DFT results

Compound; Symmetry; System; Method; Remark; Result; measured
ZnIn₂SnN₄; Pm, no. 6; -; GGA-PBEsol; -; V/N 14 A^3/atom; -
Ti₃TaSe₈; P3̄m1, no. 164; -; r2SCAN+rVV10; -; density of electronic states g(E) within roughly 0.4 eV on either side of the Fermi level 0.372 states/eV per atom; -
C₇H₁₀O₅; P2₁, no. 4; under 0.5 GPa pressure; r2SCAN+D3(BJ); -; V/N 8 A^3/atom; C7H10O5 (P21) at ambient pressure: volume = 9.03 Å³/atom (100 K, diffraction)
B1 neptunium monotelluride; -; -; LDA; without LO-TO splitting; top zone-centre optical mode 169 cm⁻¹; -
GeSbS; C2/m, no. 12; -; r²SCAN; doubtful: it includes the strain energy of another functional's geometry; enthalpy of formation -0.1 eV per atom; -
BeHgPbSe₄; I4̄, no. 82; -; PBEsol+D3(BJ); -; enthalpy of formation -0.2 eV per atom; -
Dy₃Li₃Si₂Ge; P6̄2m, no. 189; -; MACE-MPA-0 (machine-learned potential); -; "Hill shear modulus 44.59 GPa; VRH Young's modulus 106.3 GPa; C11 101.0 GPa; C12 27.53 GPa; C13 36.30 GPa; C33 117.9 GPa"; -
Hf3S4Se2; -; sheet; HSE06@PBE; -; E_vac − E_VBM 6.3 eV; -